* orthorhombic silicon disulfide (SiS2) (Pna21): HSE volume 22.4 Å³ per atom; vs measured: SiS2 (I-42d): volume = 21.34 Å³/atom (diffraction)
* V2CuGa (P21/m): r²SCAN+D3(BJ) volume 12.9 Å³ per atom
* Ba3CaTe2Se2 (Cmmm): HSE volume 37.7 Å³ per atom
* orthorhombic AuAl (Pnma): PET-OMat-S (machine-learned potential) volume 17.5 Å³ per atom
* rhombohedral InGa2BAs4 (R3m): SevenNet-l3i5 (machine-learned potential) volume 22.5 Å³ per atom
* Ag2InGaSeTe3 (P1): GGA-PBEsol volume 29.9 Å³ per atom
* monoclinic AgSnSiSe4 (C2): HSE volume 29.6 Å³ per atom
* hexagonal NbCoP (P-62m): GGA-PBEsol volume 12.5 Å³ per atom
* MgTe (R-3m): r²SCAN+D3(BJ) volume 32.9 Å³ per atom; vs measured: MgTe (P63mc): volume = 33.00 Å³/atom (diffraction)
* Sc2Te3 (R-3c): r²SCAN volume 30.5 Å³ per atom; vs measured: Sc2Te3 (Fddd): volume = 29.41 Å³/atom (298 K, diffraction)
* orthorhombic Sc3TiNi2Pd2 (F222): PET-OMat-S (machine-learned potential) volume 16.6 Å³ per atom
* tetragonal SnC6Si (I-4): HSE volume 8.7 Å³ per atom
* LiNbO2 (P63/mmc): GGA-PBEsol volume 9.4 Å³ per atom; vs measured: volume = 9.66 Å³/atom (diffraction)
* orthorhombic Co5Cu7 (Cmmm): EAM (force field) volume 11.5 Å³ per atom
* Y2ScIrGa3SnGe (Pm): N12 volume 19.1 Å³ per atom
* monoclinic SbAsTe3 (C2/m): r²SCAN+D3(BJ) volume 31.3 Å³ per atom